VPt [P4/mmm], -1% biaxial strain in the (001) plane
functional: PET-OMat-S (machine-learned potential)
remark: without LO-TO splitting
highest-frequency Γ mode without LO–TO splitting: 223 cm-1

cubic Rb2SCl6 [Fm-3m]
functional: PBEsol
remark: without LO-TO splitting
highest-frequency Γ mode without LO–TO splitting: 354 cm-1

LuScTe [P4/nmm]
functional: PBEsol
remark: without LO-TO splitting
highest-frequency Γ mode without LO–TO splitting: 284 cm-1

trigonal ordered HgS0.25Te0.75 [P3m1]
functional: PBEsol
remark: without LO-TO splitting
highest-frequency Γ mode without LO–TO splitting: 238 cm-1

rhombohedral Ga3Al2N3Sb2 [R3m]
functional: PBEsol
remark: without LO-TO splitting
highest-frequency Γ mode without LO–TO splitting: 728 cm-1

NbMoCuAl5 [Pmm2]
functional: PBEsol
remark: without LO-TO splitting
highest-frequency Γ mode without LO–TO splitting: 397 cm-1

Ni6AgSb [P-6m2]
functional: r2SCAN
remark: without LO-TO splitting
highest-frequency Γ mode without LO–TO splitting: 265 cm-1

L12 TiIr3, (111) biaxial strain, ε∥ = +2%, ε⊥ = 0
functional: HSE06
remark: without LO-TO splitting
highest-frequency Γ mode without LO–TO splitting: 192 cm-1

rhombohedral Sb3Se2 [R-3m], (0001) in-plane biaxial strain of -3.6%
functional: r2SCAN
remark: without LO-TO splitting
highest-frequency Γ mode without LO–TO splitting: 208 cm-1

monoclinic Na2MgZrSe4 [P2/m], (010) in-plane biaxial strain of +0.5%
functional: PBEsol
remark: without LO-TO splitting
highest-frequency Γ mode without LO–TO splitting: 271 cm-1

rhombohedral Pb4CdSTe4 [R-3m], (0001) in-plane biaxial strain of +1.6%
functional: r2SCAN
remark: without LO-TO splitting
highest-frequency Γ mode without LO–TO splitting: 183 cm-1

cubic TiAg [Pm-3m]
functional: HSE06
remark: without LO-TO splitting
highest-frequency Γ mode without LO–TO splitting: 192 cm-1

monoclinic In2Al5N4As3 [Cm], lattice parameters set to In2Ga5N4As3 values
functional: r2SCAN
remark: without LO-TO splitting
highest-frequency Γ mode without LO–TO splitting: 678 cm-1

monoclinic Ca3Cd6BiSb2 [C2/m]
functional: r2SCAN
remark: without LO-TO splitting
highest-frequency Γ mode without LO–TO splitting: 208 cm-1

trigonal Rb2AgRhH6 [P-3m1], (0001) biaxial strain, ε∥ = -4.5%, ε⊥ = 0
functional: r2SCAN
remark: without LO-TO splitting
highest-frequency Γ mode without LO–TO splitting: 1849 cm-1

half-Heusler HfIrBi [F-43m]
functional: PET-OMat-S (machine-learned potential)
remark: without LO-TO splitting
highest-frequency Γ mode without LO–TO splitting: 150 cm-1

eta-Ti3N2 [R-3m]
functional: r2SCAN
remark: without LO-TO splitting
highest-frequency Γ mode without LO–TO splitting: 545 cm-1

Ba2SiAl [R3m]
functional: PET-OMAD-S (machine-learned potential)
remark: without LO-TO splitting
highest-frequency Γ mode without LO–TO splitting: 402 cm-1

orthorhombic Ta2PtPd [Cmmm]
functional: BEEF-vdW
remark: without LO-TO splitting
highest-frequency Γ mode without LO–TO splitting: 196 cm-1

rhombohedral AgSn2Sb [R-3m]
functional: PBEsol
remark: without LO-TO splitting
highest-frequency Γ mode without LO–TO splitting: 123 cm-1

Ca2Rh3As [R-3m], +0.5% biaxial strain in the (0001) plane
functional: PET-OMAD-S (machine-learned potential)
remark: without LO-TO splitting
highest-frequency Γ mode without LO–TO splitting: 274 cm-1

monoclinic yttrium(III) selenide [C2/m]
functional: HSE06
remark: without LO-TO splitting
highest-frequency Γ mode without LO–TO splitting: 227 cm-1

rhombohedral manganese [R-3m], at a pressure of 15 GPa
functional: PBEsol
remark: without LO-TO splitting
highest-frequency Γ mode without LO–TO splitting: 324 cm-1

VAu4 [I4/mmm], -3% biaxial strain in the (001) plane
functional: PBEsol
remark: without LO-TO splitting
highest-frequency Γ mode without LO–TO splitting: 250 cm-1

rhombohedral MgRh5 [R32]
functional: HSE06
remark: without LO-TO splitting
highest-frequency Γ mode without LO–TO splitting: 331 cm-1

Ca6SnO8 [Fm-3m], at 4.5 GPa
functional: PBEsol
remark: without LO-TO splitting
highest-frequency Γ mode without LO–TO splitting: 533 cm-1

phenacite-type germanium nitride
functional: PBEsol
remark: without LO-TO splitting
highest-frequency Γ mode without LO–TO splitting: 890 cm-1
measured: Ge3N4 (Fd-3m): highest zone-centre phonon 856 cm⁻¹ (powder, Raman spectroscopy)

monoclinic Ga3AlPN3 [Pm]
functional: SevenNet-0 (machine-learned potential)
remark: without LO-TO splitting
highest-frequency Γ mode without LO–TO splitting: 519 cm-1

KAuO2 [Cmcm], +1.5% biaxial strain in the (001) plane, other dimensions held
functional: r2SCAN
remark: without LO-TO splitting
highest-frequency Γ mode without LO–TO splitting: 601 cm-1

rhombohedral BaCdO2 [R-3m]
functional: r2SCAN
remark: without LO-TO splitting
highest-frequency Γ mode without LO–TO splitting: 422 cm-1

tetragonal CuPN2 [I-42d]
functional: PBEsol
remark: without LO-TO splitting
highest-frequency Γ mode without LO–TO splitting: 980 cm-1

trigonal Zr2PtS3Se3 [P3m1]
functional: SevenNet-l3i5+D3(BJ) (machine-learned potential)
remark: without LO-TO splitting
highest-frequency Γ mode without LO–TO splitting: 351 cm-1